Simulation summary

With DFT-r2SCAN, we obtain for S substituting for Br in Fr2LaAgBr6 (Fm-3m) (1 in 18) a calculated widest gap near the Fermi level of 3.122 eV and a calculated gap between filled and empty levels of 0.146 eV.
With DFT-HSE06, we obtain for a neutral Hg-site vacancy (V_Hg) in Ag₂HgGeTe₄ (#82) (supercell size: 32 atoms) a calculated widest gap near the Fermi level of 0.705 eV and a calculated gap between filled and empty levels of 0.000 eV.
With DFT-HSE06, we obtain for SrZrGeO₅ (#15) a calculated widest gap near the Fermi level of 5.499 eV and a calculated gap between filled and empty levels of 5.499 eV.
With DFT-HSE06, we obtain for H substituting for O in reidite (ZrSiO4) (I41/a) (1 in 16) a calculated widest gap near the Fermi level of 4.056 eV, a calculated gap between filled and empty levels of 1.293 eV, a net spin moment of the cell of 1 μB and a largest spin moment on one atom of 0.292 μB. As measured, undoped ZrSiO4 (I41/amd) has a band gap of 7.1 eV (estimate from synchrotron-excited luminescence spectra).
With DFT-HSE06, we obtain for aluminum tetraoxycarbide (#36) a calculated widest gap near the Fermi level of 5.183 eV and a calculated gap between filled and empty levels of 5.183 eV.
With DFT-HSE06, we obtain for Se substituting for P (site 1 of 4) in Al5P4Sb (R3m) (1 in 12) a calculated widest gap near the Fermi level of 0.580 eV and a calculated gap between filled and empty levels of 0.000 eV.
Calculations on Ag₃PSe₄ (#31) with DD-RSH-CAM yield a calculated widest gap near the Fermi level of 1.611 eV and a calculated gap between filled and empty levels of 1.611 eV.
With BLYP, we obtain for substitutional Ir on the Ge site (Ir_Ge) in Ge₂N₂O (#8) (site fraction 1/12) (remark: doubtful) a calculated widest gap near the Fermi level of 0.514 eV.